delta-AuSn, uniaxial strain ∥ [11-20]: +2% by r²SCAN => computed Eg 0.00 eV; vs experimental value: unstrained AuSn (B8_1, P63/mmc): band gap = 0 eV (a metal, no gap)
1T-platinum ditelluride, pressure: 1.5 GPa by LDA => computed Eg 0.00 eV; vs experimental value: PtTe2 (1T monolayer, P-3m1): band gap = 0.51 eV (monolayer, film, scanning tunneling spectroscopy)
trigonal magnesium antimonide (Mg3Sb2) (P-3m1, trigonal), uniaxial strain ∥ [0001]: +1.6% by GGA-PBEsol (remark: doubtful: the k-points may have missed a band edge, or a crossing of bands) => computed Eg 0.25 eV; vs experimental value: unstrained Mg3Sb2 (α, P-3m1): band gap = 0.82 eV (298 K)
WC-type tantalum nitride, uniaxial strain ∥ [1-100]: +1.6% by vdW-DF => computed Eg 0.00 eV; vs experimental value: unstrained TaN (ε, hexagonal B35): band gap = 0 eV (a metal, no gap)
orthorhombic GeSi2O6 (C222, orthorhombic), -1.5% (001) biaxial strain by HSE06@PBE => computed Eg 6.56 eV
monoclinic Ge5Si3 (Cm, monoclinic), +3% biaxial (001) strain at constant perpendicular cell length by r²SCAN => computed Eg 0.27 eV
rhombohedral RuCo2NiSi8 (R3m, rhombohedral), ε = -3% along [0001], all other strain components zero by GGA-PBE => computed Eg 0.00 eV
trigonal InGaSb2 (P3m1, trigonal), -3% (10-10) biaxial strain by HSE (remark: doubtful: the step to a band edge, which was taken from another method's bands, may not hold here) => computed Eg 0.00 eV; vs experimental value: unstrained Ga0.5In0.5Sb (alloy, F-43m): band gap = 0.34 eV
WMoS4, two-dimensional structure by GLLB-SC => computed Eg 2.48 eV
monoclinic Si5C3 (Pm, monoclinic), ε = +2% along [100], all other strain components zero by rev-vdW-DF2 => computed Eg 0.00 eV
zinc-blende SiSn, uniaxial strain ∥ [111]: +2% by PBE0 (remark: doubtful: the step to a band edge, which was taken from another method's bands, may not hold here) => computed Eg 1.51 eV
rhombohedral nickel trialuminide (NiAl3) (R-3m, rhombohedral), -1.5% (0001) biaxial strain by rev-vdW-DF2 => computed Eg 0.00 eV; vs experimental value: unstrained NiAl3 (Pnma): band gap = 0 eV (metallic, no gap)
InS (R3m), on the lattice of InSe by GLLB-SC => computed Eg 1.36 eV; vs experimental value: unstrained InS (β, orthorhombic, Pnnm): band gap = 2.07 eV (indirect)
rhombohedral Mg2TiSiO6 (R3, rhombohedral), pressure: 9 GPa by GW (G0W0 from PBE) => computed Eg 5.91 eV
rhombohedral Hg4ZnSeTe4 (R3m, rhombohedral) by GGA-PBEsol => computed Eg 0.00 eV
InAlPSb (Pmm2), +2.4% uniaxial strain along [001] by HSE06@PBE => computed Eg 0.77 eV
LiSbTi2S6 (R3), +1.5% uniaxial strain along [0001], other dimensions held by GGA-PBEsol => computed Eg 0.60 eV
monoclinic Mo3VS7Se (Cm, monoclinic) by optB88-vdW => computed Eg 0.00 eV
orthorhombic tridymite (SiO2) (C2221), +4.5% uniaxial strain along [010] by HSE06@PBE => computed Eg 7.31 eV; vs experimental value: unstrained SiO2 (hexagonal, P3121): band gap = 8.9 eV (direct)
HfZrO4 (I41/a) by revPBE => computed Eg 4.22 eV
orthorhombic GaAlSb2 (Pmc2_1, orthorhombic), applied [100]–[010] shear of +5.4% by HSE06@PBE => computed Eg 0.75 eV
orthorhombic Pb3Zr2TiO9 (Amm2, orthorhombic) by PBE0 => computed Eg 4.65 eV
LaYAl2O6 (Imm2) by HSE => computed Eg 5.77 eV
Nb2Mo2Se5Te3 (Pm), -0.8% uniaxial strain along [001] by r2SCAN+rVV10 => computed Eg 0.00 eV